Computed values

According to vdW-DF-cx, Li4Pd3 (space group I4/mmm) has a theoretical Eg of 0.00 eV. According to DD-r2SCANH, LiTCB (space group P-43m) has a theoretical Eg of 10.83 eV. According to HSE06+D3, AgPtPS2 (space group Cmc2_1) has a theoretical Eg of 0.99 eV. At the HSE level, Lu3Os3Ga8Sb (space group Pm-3m) shows a theoretical Eg of 0.00 eV. At the r2SCAN+rVV10 level, MgHg2Se2S (space group Cmc2_1) shows a theoretical Eg of 0.76 eV. At the r²SCAN level, CaDy4Zn5 (space group P4/mmm) (remark: 4f levels left out) shows a theoretical Eg of 0.00 eV. According to HSE, Ca2BiF (space group P2_1/c) has a theoretical Eg of 1.56 eV. According to r²SCAN, Rh3Cu2Sb (space group P-3m1) has a theoretical Eg of 0.00 eV. According to HSE, chalcopyrite copper thiogallate has a theoretical Eg of 2.15 eV. Measurements on CuGaS2 (I-42d) find a band gap of 2.33 eV. According to TASK, Cd2ZnSe3 (space group Cc) has a theoretical Eg of 2.20 eV. As measured, Cd2ZnSe3 (alloy, P63mc) has a band gap of 1.99 eV (295 K, photoluminescence). At the HSE level, BaCuSiTe3 (space group Pc) shows a theoretical Eg of 2.40 eV. In experiments on BaCuSiTe3 (monoclinic), the band gap is 1.65 eV. At the HSE level, Pb5V3O12 (space group P6_3/m) shows a theoretical Eg of 1.32 eV.